{"formula": "InGaO₃", "sg": "P6₃/mmc", "xc": "GGA-PBE", "Voigt–Reuss–Hill shear modulus [GPa]": 72.63, "VRH Young's modulus [GPa]": 190.4, "elastic stiffness coefficient c11 [GPa]": 256.4, "elastic stiffness coefficient c12 [GPa]": 133.9, "elastic stiffness coefficient c13 [GPa]": 118.4}
{"formula": "Zr3W3Al2C4", "sg": "P3m1", "xc": "PET-OMat-S (machine-learned potential)", "Voigt–Reuss–Hill shear modulus [GPa]": 107.0, "VRH Young's modulus [GPa]": 268.6, "elastic stiffness coefficient c11 [GPa]": 302.9, "elastic stiffness coefficient c12 [GPa]": 102.5, "elastic stiffness coefficient c13 [GPa]": 136.7, "elastic stiffness coefficient c33 [GPa]": 291.8}
{"formula": "PdPt₅GeSi₅", "sg": "Pm", "xc": "MACE-MPA-0 (machine-learned potential)", "Voigt–Reuss–Hill shear modulus [GPa]": 62.90, "VRH Young's modulus [GPa]": 168.2}
{"formula": "ScInAl₂O₆", "sg": "R3", "xc": "SevenNet-l3i5 (machine-learned potential)", "Voigt–Reuss–Hill shear modulus [GPa]": 92.02, "VRH Young's modulus [GPa]": 234.6, "elastic stiffness coefficient c11 [GPa]": 350.3, "elastic stiffness coefficient c12 [GPa]": 156.3, "elastic stiffness coefficient c13 [GPa]": 91.03, "elastic stiffness coefficient c33 [GPa]": 237.8}
{"formula": "L12 Pd₃Fe", "xc": "SevenNet-l3i5 (machine-learned potential)", "Voigt–Reuss–Hill shear modulus [GPa]": 70.26, "VRH Young's modulus [GPa]": 187.2, "elastic stiffness coefficient c11 [GPa]": 255.3, "elastic stiffness coefficient c12 [GPa]": 152.1, "elastic stiffness coefficient c44 [GPa]": 86.37, "Poisson's ratio (Hill)": 0.333, "measured": "C11 206 GPa (L12 ordered (Cu3Au type), 80 K), C44 90 GPa (L12 ordered (Cu3Au type), 80 K)"}
{"formula": "InGaS₃", "sg": "R32", "xc": "MACE-MPA-0 (machine-learned potential)", "Voigt–Reuss–Hill shear modulus [GPa]": 21.20, "VRH Young's modulus [GPa]": 58.42, "elastic stiffness coefficient c11 [GPa]": 121.6, "elastic stiffness coefficient c12 [GPa]": 77.73, "elastic stiffness coefficient c13 [GPa]": 49.63, "elastic stiffness coefficient c33 [GPa]": 124.4}
{"formula": "ZnAg3", "sg": "Cmmm", "xc": "PET-MAD-S 1.6 (machine-learned potential)", "Voigt–Reuss–Hill shear modulus [GPa]": 29.06, "VRH Young's modulus [GPa]": 78.27, "Poisson's ratio (Hill)": 0.347, "longitudinal sound velocity vl (polycrystalline) [km/s]": 3.568, "shear sound speed (polycrystalline) [km/s]": 1.727, "θD from elastic constants [K]": 226.7}
{"formula": "Sn₃Si₂Ge₅", "sg": "R3m", "xc": "MACE-MPA-0 (machine-learned potential)", "Voigt–Reuss–Hill shear modulus [GPa]": 25.89, "VRH Young's modulus [GPa]": 68.32, "elastic stiffness coefficient c11 [GPa]": 104.6, "elastic stiffness coefficient c12 [GPa]": 48.69, "elastic stiffness coefficient c13 [GPa]": 39.06, "elastic stiffness coefficient c33 [GPa]": 105.2}
{"formula": "CaB2CrO6", "sg": "R-3", "xc": "PET-OMat-S (machine-learned potential)", "Voigt–Reuss–Hill shear modulus [GPa]": 51.08, "VRH Young's modulus [GPa]": 133.3, "elastic stiffness coefficient c11 [GPa]": 249.5, "elastic stiffness coefficient c12 [GPa]": 93.82, "elastic stiffness coefficient c13 [GPa]": 67.81, "elastic stiffness coefficient c33 [GPa]": 130.3}
{"formula": "SrAgFeO₃", "sg": "P2/m", "xc": "SevenNet-0 (machine-learned potential)", "Voigt–Reuss–Hill shear modulus [GPa]": 19.21, "VRH Young's modulus [GPa]": 52.33}
{"formula": "Ga₃AlP₂Sb₂", "sg": "Amm2", "xc": "MACE-MPA-0 (machine-learned potential)", "Voigt–Reuss–Hill shear modulus [GPa]": 32.53, "VRH Young's modulus [GPa]": 83.26, "Poisson's ratio (Hill)": 0.280, "Vickers hardness predicted by an empirical model [GPa]": 4.912, "longitudinal sound velocity vl (polycrystalline) [km/s]": 4.855, "shear sound speed (polycrystalline) [km/s]": 2.684}
{"formula": "Zn₂SnSiO₆", "sg": "R3", "xc": "rigid-ion Morse (force field)", "Voigt–Reuss–Hill shear modulus [GPa]": 67.75, "VRH Young's modulus [GPa]": 177.9, "elastic stiffness coefficient c11 [GPa]": 325.5, "elastic stiffness coefficient c12 [GPa]": 140.5, "elastic stiffness coefficient c13 [GPa]": 67.74, "elastic stiffness coefficient c33 [GPa]": 255.7}
{"formula": "ScIn₃", "sg": "Pm-3m", "case": "at the lattice parameters of LaIn₃", "xc": "CHGNet 0.3.0 (machine-learned potential)", "Voigt–Reuss–Hill shear modulus [GPa]": 2.65, "VRH Young's modulus [GPa]": 7.63, "elastic stiffness coefficient c11 [GPa]": 25.89, "elastic stiffness coefficient c12 [GPa]": 17.76, "elastic stiffness coefficient c44 [GPa]": 1.98, "Poisson's ratio (Hill)": 0.438}
{"formula": "half-Heusler yttrium palladium bismuthide", "xc": "MACE-MPA-0 (machine-learned potential)", "Voigt–Reuss–Hill shear modulus [GPa]": 30.91, "VRH Young's modulus [GPa]": 81.56, "elastic stiffness coefficient c11 [GPa]": 123.5, "elastic stiffness coefficient c12 [GPa]": 51.12, "elastic stiffness coefficient c44 [GPa]": 27.82, "Poisson's ratio (Hill)": 0.319}
{"formula": "altaite (lead telluride)", "xc": "r²SCAN", "Voigt–Reuss–Hill shear modulus [GPa]": 26.57, "VRH Young's modulus [GPa]": 65.94, "elastic stiffness coefficient c11 [GPa]": 115.6, "elastic stiffness coefficient c12 [GPa]": 5.84, "elastic stiffness coefficient c44 [GPa]": 15.58, "Poisson's ratio (Hill)": 0.241, "measured": "shear modulus 22.6 GPa, Young's modulus 58 GPa, C11 107.2 GPa (single crystal, 298 K, adiabatic), C12 7.64 GPa (altaite, 298 K), C44 13.22 GPa (altaite, 298 K), Poisson's ratio 0.28 (rock salt, ultrasonic sound velocity)"}
{"formula": "Hf₄GeAlC₂", "sg": "P-6m2", "xc": "SevenNet-l3i5 (machine-learned potential)", "Voigt–Reuss–Hill shear modulus [GPa]": 63.10, "VRH Young's modulus [GPa]": 164.3, "elastic stiffness coefficient c11 [GPa]": 223.6, "elastic stiffness coefficient c12 [GPa]": 100.8, "elastic stiffness coefficient c13 [GPa]": 99.04, "elastic stiffness coefficient c33 [GPa]": 198.8}